DFT results

Task: estimate the r2SCAN result for C$_2$Cr$_3$Mo$_2$ (No. 12).
Answer: V/N 10 A^3/atom

Task: estimate the PET-OMAD-S (machine-learned potential) result for ordered Hf$_{0.75}$Ti$_{0.25}$RhSi (No. 6).
Answer: V/N 15 A^3/atom

Q: What does PET-OMat-S (machine-learned potential) give for HfN$_4$VZr$_2$ (No. 8) (-0.75% [100] uniaxial strain)?
A: The V/N is 11 A^3/atom.

Task: estimate the rVV10 result for MoS$_3$SeV (No. 6).
Answer: V/N 19 A^3/atom

Experimentally, unstrained Ba2Si3O8 (P21) has a volume of 15.67 Å³/atom (diffraction).
Task: estimate the rigid-ion Morse (force field) result for dibarium trisilicate (No. 4) (under biaxial strain of +1.5% in the (001) plane).
Answer: V/N 16 A^3/atom

Task: estimate the PBEsol result for ordered NiWSi$_{1.5}$Ge$_{0.5}$ (No. 99).
Answer: V/N 13 A^3/atom

Task: estimate the HSE06 result for MoRhTa$_6$W$_4$ (No. 44).
Answer: V/N 17 A^3/atom

Q: What does r2SCAN give for CsHgAlF6 (P312)?
A: The V/N is 19 A^3/atom.

Task: estimate the HISS result for NiPtSi$_2$ (No. 26).
Answer: V/N 13 A^3/atom

Q: What does LDA give for 4H-SnS2 (P63mc)?
A: The V/N is 22 A^3/atom.

Task: estimate the r2SCAN result for CdCu$_2$GeS$_2$Te$_2$ (No. 5).
Answer: V/N 24 A^3/atom

Task: estimate the PET-OMat-S (machine-learned potential) result for Au$_2$Mg$_4$Pd (No. 166).
Answer: V/N 19 A^3/atom

Q: What does r2SCAN give for F$_2$H$_4$InLu (No. 139)?
A: The V/N is 17 A^3/atom.

Task: estimate the HSE06 result for BaSrIn4O8 (P-31m).
Answer: V/N 18 A^3/atom

Measurements on C5H5Br2N (Pca21) find a volume of 13.59 Å³/atom (293 K, diffraction).
Q: What does r2SCAN+rVV10 give for C$_5$H$_5$Br$_2$N (No. 29)?
A: The V/N is 13 A^3/atom.

In experiments on GeLi2S4Zn (Pc), the volume is 19.84 Å³/atom (296 K, diffraction).
Q: What does PBEsol give for GeLi$_2$S$_4$Zn (No. 42)?
A: The V/N is 19 A^3/atom.